Relaxed structures from a DFT study of Fe on Ta's site in SrBi2Ta2O9 (Cmc21)

They can include metastable forms and reference structures, such as a clean host or a free molecule. Learned potentials proposed many of the starting structures, and made any amorphous part.

A periodic cell (Bi16FeO72Sr8Ta15, charge +2, net moment 3 μB), relaxed in HSE06 with forces of up to 0.14 eV/Å left:
112
Lattice="0 0 -11.1166 0 11.1055 -5.5583 12.5713 -2.7764 0" pbc="T T T"
O 10.525 8.38 -15.475
O 1.698 8.359 -15.437
O 6.297 8.436 -15.123
O 8.652 4.503 -14.152
O 3.936 7.247 -14.175
O 0.003 6.729 -14.095
Ta 2.08 6.93 -14.054
Sr 12.533 6.911 -14.06
Ta 10.506 4.167 -14.024
Bi 5.003 4.045 -13.475
Bi 7.521 6.772 -13.486
Bi 5.049 9.512 -13.447
O 10.54 2.729 -12.708
O 1.715 2.759 -12.668
O 2.053 5.536 -12.682
O 10.888 5.526 -12.657
O 1.746 8.346 -12.695
O 10.511 8.295 -12.737
O 6.255 2.645 -12.381
O 6.307 5.432 -12.334
O 6.277 8.181 -12.329
O 0.142 10.062 -11.493
O 3.941 3.832 -11.433
O 3.912 9.41 -11.42
O 8.646 1.053 -11.338
Sr 0.007 1.401 -11.274
O 8.681 6.585 -11.297
Sr 0.003 6.863 -11.262
Ta 10.489 6.931 -11.259
Ta 10.469 1.368 -11.243
Ta 2.097 4.164 -11.218
O 0.041 4.331 -11.247
Ta 2.054 9.6 -11.141
Bi 5.113 1.556 -10.911
Bi 7.463 -1.202 -10.753
Bi 7.524 4.347 -10.66
Bi 5.037 7.104 -10.677
O 10.562 8.374 -9.95
O 10.853 -0.004 -9.863
O 2.022 0.106 -9.892
O 10.536 2.829 -9.947
O 2.127 5.606 -9.913
O 10.998 5.61 -9.906
O 1.661 8.348 -9.857
O 1.821 2.776 -9.84
O 6.264 0.162 -9.594
O 6.196 2.893 -9.574
O 6.245 8.477 -9.573
O 6.281 5.677 -9.532
Fe 1.729 1.486 -8.582
O 8.685 4.578 -8.634
O 3.929 7.372 -8.568
Ta 10.349 -1.357 -8.471
O 8.556 -1.087 -8.539
O 0.076 1.149 -8.5
Sr 12.552 1.409 -8.473
Ta 10.517 4.197 -8.479
O 0.041 6.707 -8.494
Ta 2.087 6.937 -8.382
Sr 12.567 6.986 -8.385
Bi 7.466 1.249 -7.95
Bi 5.065 4.125 -7.886
Bi 7.57 6.817 -7.886
Bi 4.983 9.502 -7.942
O 3.464 0.761 -7.664
O 2.36 0.232 -7.276
O 1.683 2.759 -7.204
O 10.478 2.754 -7.178
O 10.484 8.294 -7.165
O 10.84 -0.038 -7.125
O 2.151 5.526 -7.124
O 10.882 5.538 -7.104
O 1.722 8.326 -7.077
O 6.182 2.626 -6.853
O 6.301 -0.137 -6.799
O 6.311 5.452 -6.801
O 6.29 8.273 -6.785
O 8.631 1.048 -5.782
O 3.925 3.78 -5.792
O -0.001 4.374 -5.806
O 8.645 6.601 -5.814
O 12.569 7.188 -5.755
Sr 12.524 -1.356 -5.671
Ta 10.465 1.391 -5.705
Ta 2.063 4.08 -5.732
Sr 0.01 6.922 -5.68
Ta 10.497 6.943 -5.686
O 3.927 9.388 -5.747
Ta 2.092 9.775 -5.621
Bi 7.522 -1.187 -5.152
Bi 5.008 1.612 -5.096
Bi 7.586 4.358 -5.07
Bi 5.003 7.15 -5.102
O 2.113 0.046 -4.419
O 1.685 2.769 -4.353
O 10.506 2.82 -4.384
O 2.049 5.545 -4.375
O 10.869 0.04 -4.331
O 10.863 5.578 -4.329
O 6.304 0.134 -3.986
O 6.307 2.903 -4
O 6.318 5.696 -3.999
O 8.647 -1.012 -3.006
O 0.013 1.175 -2.954
O 3.93 1.794 -3.011
Ta 10.489 -1.361 -2.915
Ta 2.087 1.409 -2.898
Sr 0.017 4.173 -2.915
Bi 7.541 1.206 -2.435
O 2.102 -0.038 -1.605
O 10.878 -0.019 -1.542
O 6.243 -0.032 -1.203

A periodic cell (Bi16FeO72Sr8Ta15, charge -2, net moment 5 μB), relaxed in DD-RSH-CAM:
112
Lattice="0 0 -11.1166 0 11.1055 -5.5583 12.5713 -2.7764 0" pbc="T T T"
O 1.674 8.352 -15.458
O 10.464 8.382 -15.526
O 6.231 8.506 -15.126
O 12.56 3.932 -14.111
O 8.689 4.573 -14.141
O 3.896 7.315 -14.149
Ta 10.518 4.19 -14.023
Ta 2.068 6.924 -14.042
Sr 0.066 9.768 -14.018
Bi 5.022 3.934 -13.393
Bi 7.561 6.714 -13.406
Bi 5.029 9.503 -13.402
O 10.494 2.73 -12.749
O 1.67 2.753 -12.676
O 2.051 5.521 -12.728
O 10.911 5.521 -12.667
O 1.672 8.294 -12.675
O 10.467 8.278 -12.739
O 6.234 2.6 -12.347
O 6.349 5.357 -12.349
O 6.227 8.129 -12.348
O 8.682 1.014 -11.369
O 3.899 3.795 -11.368
O 8.687 6.537 -11.382
O 3.905 9.328 -11.367
O 12.558 1.643 -11.348
O 12.55 7.169 -11.32
Ta 2.076 9.75 -11.312
Sr 0.046 1.381 -11.192
Ta 10.523 1.386 -11.244
Ta 2.061 4.136 -11.216
Sr 0.029 6.938 -11.244
Ta 10.521 6.93 -11.241
Bi 7.562 -1.179 -10.596
Bi 7.525 4.346 -10.635
Bi 5.026 7.146 -10.623
Bi 4.914 1.569 -10.487
O 10.492 2.829 -9.965
O 10.501 8.37 -9.959
O 2.079 0.02 -9.942
O 10.899 0.05 -9.896
O 1.67 2.833 -9.911
O 2.057 5.597 -9.946
O 10.897 5.584 -9.885
O 1.658 8.351 -9.892
O 6.213 2.954 -9.56
O 6.351 5.739 -9.583
O 6.225 8.515 -9.564
O 6.32 0.167 -9.54
O 8.684 -0.957 -8.608
O 3.948 1.849 -8.575
O 12.557 3.91 -8.553
O 8.684 4.549 -8.588
O 3.896 7.318 -8.599
O 12.51 -1.617 -8.549
Ta 10.553 -1.381 -8.456
Fe 2.054 1.428 -8.473
Sr 0.039 4.156 -8.456
Ta 10.519 4.174 -8.462
Ta 2.058 6.993 -8.48
Sr 0.028 9.739 -8.472
Bi 4.949 3.846 -7.874
Bi 7.572 1.147 -7.841
Bi 7.539 6.697 -7.847
Bi 5.038 9.521 -7.83
O 10.483 2.721 -7.183
O 2.055 5.539 -7.156
O 10.513 8.271 -7.189
O 2.035 -0.051 -7.124
O 10.888 -0.032 -7.099
O 1.649 2.796 -7.084
O 10.913 5.509 -7.109
O 1.667 8.309 -7.123
O 6.356 -0.201 -6.78
O 6.224 2.575 -6.772
O 6.354 5.353 -6.766
O 6.216 8.12 -6.787
O 8.681 0.995 -5.813
O 12.541 1.647 -5.753
O 3.896 3.771 -5.792
O 8.698 6.544 -5.824
O 12.567 7.189 -5.766
O 3.903 9.351 -5.819
Sr 0.055 1.372 -5.727
Ta 10.52 1.385 -5.677
Ta 2.059 4.114 -5.743
Sr 0.035 6.929 -5.682
Ta 10.524 6.938 -5.685
Ta 2.075 9.748 -5.648
Bi 5.038 1.574 -5.081
Bi 7.522 4.361 -5.106
Bi 5.042 7.126 -5.082
Bi 7.56 -1.191 -5.046
O 2.056 0.022 -4.361
O 10.484 2.832 -4.399
O 2.037 5.59 -4.381
O 10.903 0.035 -4.329
O 1.665 2.805 -4.326
O 10.913 5.595 -4.331
O 6.354 0.185 -4.01
O 6.215 2.958 -4.02
O 6.352 5.735 -4.015
O 12.568 -1.626 -3.005
O 8.696 -1.028 -3.049
O 3.892 1.763 -3.031
Ta 10.529 -1.376 -2.905
Ta 2.061 1.402 -2.915
Sr 0.022 4.189 -2.909
Bi 7.535 1.207 -2.252
O 2.053 -0.026 -1.603
O 10.903 -0.041 -1.548
O 6.372 -0.215 -1.239

A periodic cell (Bi16FeO72Sr8Ta15, charge -3, net moment 4 μB), relaxed in DD-RSH-CAM with forces of up to 0.16 eV/Å left:
112
Lattice="0 0 -11.1166 0 11.1055 -5.5583 12.5713 -2.7764 0" pbc="T T T"
O 10.423 8.389 -15.539
O 6.224 8.515 -15.134
O 12.54 3.928 -14.107
O 8.684 4.602 -14.133
Ta 2.067 6.928 -14.051
O 3.893 7.328 -14.146
Ta 10.515 4.193 -14.022
Sr 0.104 9.784 -14.016
Bi 5.034 3.94 -13.396
Bi 7.575 6.713 -13.408
Bi 5.025 9.498 -13.401
O 10.462 2.724 -12.762
O 2.039 5.529 -12.735
O 10.907 5.517 -12.658
O 1.658 8.275 -12.662
O 10.44 8.267 -12.738
O 6.252 2.61 -12.357
O 6.226 8.128 -12.353
O 6.358 5.36 -12.349
O 8.68 1 -11.383
O 12.538 1.668 -11.373
O 3.912 3.806 -11.372
O 8.681 6.539 -11.383
O 3.914 9.298 -11.356
O 12.532 7.156 -11.291
Ta 2.081 9.729 -11.301
Sr 0.081 1.376 -11.161
Ta 10.529 1.384 -11.246
Ta 2.067 4.14 -11.232
Sr 0.019 6.939 -11.243
Ta 10.521 6.931 -11.238
Bi 7.573 -1.167 -10.596
Bi 7.553 4.357 -10.636
Bi 5.038 7.148 -10.626
Bi 4.925 1.591 -10.473
O 2.075 -0.047 -9.972
O 10.466 2.835 -9.977
O 1.64 2.88 -9.954
O 2.057 5.608 -9.951
O 10.487 8.375 -9.961
O 10.888 0.061 -9.89
O 10.878 5.58 -9.876
O 1.627 8.332 -9.878
O 6.251 2.977 -9.58
O 6.379 5.754 -9.587
O 6.23 8.521 -9.567
O 6.33 0.176 -9.55
O 12.455 -1.636 -8.562
O 8.666 -0.943 -8.606
O 4.064 1.895 -8.554
O 12.539 3.878 -8.551
O 8.677 4.551 -8.574
O 3.89 7.328 -8.6
Fe 2.106 1.431 -8.473
Sr 0.058 4.125 -8.456
Ta 10.516 4.164 -8.458
Ta 2.055 6.981 -8.486
Sr 0.019 9.735 -8.475
Ta 10.549 -1.387 -8.45
Bi 4.959 3.831 -7.884
Bi 7.584 1.144 -7.841
Bi 7.56 6.695 -7.845
Bi 5.04 9.522 -7.837
O 10.46 2.704 -7.189
O 10.499 8.259 -7.202
O 2.009 -0.107 -7.071
O 10.885 -0.039 -7.086
O 10.905 5.495 -7.104
O 2.055 5.557 -7.135
O 1.632 8.3 -7.139
O 1.598 2.851 -7.031
O 6.355 -0.198 -6.783
O 6.256 2.595 -6.759
O 6.219 8.122 -6.795
O 6.372 5.377 -6.749
O 8.676 0.976 -5.809
Sr 0.09 1.36 -5.753
O 3.905 3.77 -5.794
O 8.699 6.532 -5.821
O 12.551 7.185 -5.777
O 3.906 9.313 -5.845
Ta 10.523 1.385 -5.671
O 12.518 1.679 -5.713
Ta 2.063 4.111 -5.742
Sr 0.028 6.93 -5.684
Ta 10.527 6.943 -5.68
Ta 2.075 9.729 -5.667
Bi 5.049 1.589 -5.089
Bi 7.534 4.373 -5.113
Bi 5.053 7.128 -5.098
Bi 7.57 -1.181 -5.05
O 10.442 2.845 -4.404
O 2.025 5.588 -4.36
O 1.657 8.327 -4.352
O 2.062 0.002 -4.336
O 10.903 0.038 -4.32
O 1.665 2.802 -4.313
O 10.913 5.605 -4.323
O 6.361 0.192 -4.019
O 6.221 2.966 -4.022
O 6.36 5.742 -4.011
O 8.699 -1.017 -3.051
O 12.566 -1.634 -3.007
O 3.897 1.762 -3.036
Ta 10.535 -1.378 -2.904
Ta 2.065 1.397 -2.92
Sr 0.028 4.19 -2.913
Bi 7.549 1.208 -2.256
O 2.051 -0.029 -1.606
O 1.67 2.755 -1.569
O 10.91 -0.053 -1.541
O 6.381 -0.216 -1.25

A periodic cell (Bi16FeO72Sr8Ta15, charge -1, net moment 4 μB), relaxed in DD-RSH-CAM with forces of up to 0.22 eV/Å left:
112
Lattice="0 0 -11.1166 0 11.1055 -5.5583 12.5713 -2.7764 0" pbc="T T T"
O 1.68 8.341 -15.465
O 10.551 8.367 -15.511
O 6.221 8.514 -15.125
O 8.695 4.537 -14.164
O 3.901 7.303 -14.158
O 0.007 6.697 -14.104
Ta 10.537 4.186 -14.03
Ta 2.064 6.916 -14.038
Sr 0.057 9.785 -14.03
Bi 4.999 3.934 -13.387
Bi 7.537 6.736 -13.39
Bi 5.01 9.532 -13.403
O 10.524 2.727 -12.74
O 1.673 2.759 -12.679
O 2.069 5.527 -12.701
O 10.912 5.518 -12.675
O 1.684 8.312 -12.693
O 10.524 8.282 -12.738
O 6.217 8.142 -12.352
O 6.175 2.559 -12.324
O 6.35 5.344 -12.346
O 8.687 1.012 -11.365
O 3.897 3.76 -11.363
O 8.687 6.533 -11.373
O 3.906 9.351 -11.384
Ta 10.519 1.38 -11.256
O 0.014 4.39 -11.31
O 12.569 7.165 -11.315
Ta 2.068 9.771 -11.332
Sr 0.043 1.371 -11.201
Ta 2.054 4.12 -11.201
Sr 0.043 6.938 -11.246
Ta 10.52 6.93 -11.248
Bi 7.518 -1.175 -10.622
Bi 4.902 1.587 -10.569
Bi 7.492 4.35 -10.616
Bi 5.005 7.171 -10.623
O 10.514 2.816 -9.96
O 10.499 8.363 -9.954
O 2.034 0.026 -9.891
O 10.907 0.028 -9.897
O 1.709 2.776 -9.882
O 2.074 5.569 -9.923
O 10.907 5.579 -9.895
O 1.696 8.35 -9.915
O 6.331 5.743 -9.566
O 6.223 8.522 -9.568
O 6.314 0.191 -9.55
O 6.134 2.944 -9.533
O 8.701 -1.014 -8.592
O 8.683 4.538 -8.601
O 0.008 6.707 -8.55
O 3.914 7.321 -8.589
Ta 10.531 -1.369 -8.473
O 0.041 1.189 -8.519
Fe 1.987 1.422 -8.495
O 3.716 1.685 -8.545
Sr 0.045 4.146 -8.467
Ta 10.52 4.173 -8.475
Ta 2.063 6.998 -8.478
Sr 0.039 9.731 -8.484
Bi 7.524 1.19 -7.847
Bi 4.98 3.978 -7.809
Bi 7.532 6.729 -7.848
Bi 5.008 9.501 -7.827
O 10.508 2.73 -7.183
O 10.513 8.282 -7.181
O 2.028 0.006 -7.14
O 10.893 -0.03 -7.114
O 1.704 2.77 -7.14
O 2.072 5.546 -7.149
O 10.909 5.516 -7.118
O 1.7 8.325 -7.126
O 6.351 -0.193 -6.784
O 6.182 2.569 -6.8
O 6.341 5.349 -6.796
O 6.221 8.135 -6.787
O 8.679 1.019 -5.816
Sr 0.058 1.375 -5.767
O 3.917 3.8 -5.779
Ta 2.058 4.105 -5.755
O 0.001 4.391 -5.79
O 8.695 6.557 -5.816
O 3.903 9.368 -5.793
O 0.013 9.948 -5.785
Ta 10.517 1.379 -5.691
Sr 0.044 6.924 -5.701
Ta 10.53 6.927 -5.699
Ta 2.067 9.758 -5.629
Bi 5.01 1.592 -5.066
Bi 5.011 7.144 -5.051
Bi 7.549 -1.173 -5.05
Bi 7.548 4.368 -5.042
O 2.066 0.016 -4.354
O 1.677 2.79 -4.351
O 10.525 2.816 -4.399
O 2.044 5.564 -4.374
O 10.909 0.028 -4.343
O 10.92 5.581 -4.34
O 6.348 0.196 -4.001
O 6.226 2.955 -4.001
O 6.352 5.747 -4.008
O 8.695 -1 -3.036
O 0.004 1.151 -2.998
O 3.892 1.779 -3.028
Ta 10.53 -1.374 -2.914
Ta 2.055 1.398 -2.916
Sr 0.028 4.174 -2.92
Bi 7.514 1.192 -2.266
O 2.07 -0.004 -1.575
O 10.915 -0.036 -1.553
O 6.345 -0.209 -1.224
